Formula & Symmetry & Case & measured & Method & Remark & Result \\
\hline
C3 Ge3 Ta5 Zr1 & P3m1 & - & - & MACE-MPA-0 (machine-learned potential) & - & volume 17.4 Å³/atom \\
Y6Rh2Al5InGe4 & Amm2 & - & - & r2SCAN & - & formation energy -0.95 eV/atom \\
Mo2 S2 Se1 Te1 & - & nanosheet, strained +0.8% along both in-plane axes & - & PBEsol & - & energy relative to the unstrained cell 1.533 meV/atom; mean in-plane stress, positive in tension 1.113 N/m \\
Mo3 Se8 W1 & P$\bar{6}$m2 & - & - & r²SCAN+D3(BJ) & - & theoretical band gap 0.97 eV \\
Mg2 Mo1 W1 & P4mm & - & - & BEEF-vdW & - & density of states within about 0.2 eV of the Fermi level 0.757 states/eV per atom; mean Fermi velocity 3.292 10⁵ m/s \\
MoRhNi2 & P4/mmm & - & - & PET-OMat-S (machine-learned potential) & - & volume 12.8 Å³/atom \\
Pd12 Ti2 V1 & I4/m & - & - & r2SCAN & - & volume 14.9 Å³/atom \\
C2 Ge1 Si7 & Imm2 & - & - & r2SCAN & - & longest distance from Ge to its first shell of neighbours 2.322 Å \\
Co1 Fe1 Ni6 & Pmm2 & - & - & MACE-MPA-0 (machine-learned potential) & without LO-TO splitting & highest zone-center phonon 276 cm-1 \\
Mg1 S1 & P3m1 & - & Mg1 S1 (Fm-3m): volume 17.61 Å³/atom (diffraction) & vdW-DF3-opt2 & - & volume 22.7 Å³/atom \\
Mn2 Ni1 Sn3 & Cmmm & - & - & PBEsol & - & lowest optical phonon at the zone centre (negative if imaginary) 94.23 cm⁻¹ \\
kyanite (Al2SiO5) & P-1 & +2% biaxial strain in the (001) plane & unstrained Al2SiO5 (kyanite, P-1): band gap 9.4 eV (300 K, normal-incidence specular reflectance) & DD-r²SCANH & doubtful: a label or description may not fit the structure that was computed & theoretical band gap 9.43 eV \\
full-Heusler MnCo$_{2}$Al & - & +1.6% biaxial strain parallel to (110), zero out-of-plane strain & unstrained MnCo2Al (Fm-3m): saturation moment per atom 1 μB & v2-sregTM & - & magnetic moment 1.00 μB/atom \\
S3 Sc2 & R$\bar{3}$m & - & - & MS2 & - & onset of strong absorption (10 per μm) 2.787 eV; reflectance at 589 nm 24.16 %; refractive index at 589 nm 2.934; extinction coefficient at 589 nm 0.000; refractive index at 193 nm 1.597; extinction coefficient at 193 nm 1.373 \\
Ge1 Si5 & Fmm2 & in the SnSi$_{5}$ lattice & - & r2SCAN & - & mean distance to the nearest neighbour 2.421 Å; mean distance from the Ge site to its 4 nearest neighbours 2.474 Å \\
Al1 Co1 Ru1 V1 & P4mm & in the VRuCoGa lattice & - & PET-OMat-S (machine-learned potential) & - & shear modulus (Hill average) 94.40 GPa; Young's modulus (Hill average) 242.9 GPa; elastic constant C11 291.5 GPa; elastic constant C12 135.3 GPa; elastic constant C13 136.9 GPa; elastic constant C33 305.9 GPa \\